DFT results

* VFe₂Sn (space group Fm3̄m, no. 225): GGA-PBEsol (remark: not the ground state) lattice constant a 5.912 Å [lab value: a = 5.959 Å (diffraction)]